Calculated properties

At the DFT-LDA level, Cd2Ge2AsP3 (space group C2) shows a volume per atom of 22.2 A^3/atom.
According to PET-OMAD-S (machine-learned potential), ScP2 (space group P6/mmm, No. 191) has a volume per atom of 16.0 A^3/atom.
At the r2SCAN meta-GGA level, K2TlIn3Br6 (space group C2, No. 5) shows a volume per atom of 36.5 A^3/atom.
According to HSE06 hybrid DFT, CdMgS2 (space group P4/mmm) has a volume per atom of 19.1 A^3/atom.
According to HSE06 hybrid DFT, Pt (space group Fm-3m) has a volume per atom of 15.1 A^3/atom. In experiments on it, the volume is 15.08 Å³/atom (diffraction).
According to DFT (PBEsol), Cd2Hg3STe4 (space group Cm, No. 8) has a volume per atom of 32.3 A^3/atom.
According to WC, SrAgIrGe2 (space group I-4m2) has a volume per atom of 19.8 A^3/atom.
At the r2SCAN meta-GGA level, BaSrSi4 (space group Immm, No. 71) shows a volume per atom of 24.3 A^3/atom.
According to PBEsol+D3, CsRbSr2P2 (space group P4mm, No. 99) has a volume per atom of 35.9 A^3/atom.
At the HSE06+D3(BJ) level, C6N6O3 (space group P63/m) (at 2 GPa) shows a volume per atom of 11.8 A^3/atom.
At the GFN1-xTB (tight binding) level, Ga8P7As (space group P3m1, No. 156) shows a volume per atom of 22.7 A^3/atom.
According to r2SCAN meta-GGA, GaAl3N4 (space group P3m1, No. 156) has a volume per atom of 10.7 A^3/atom.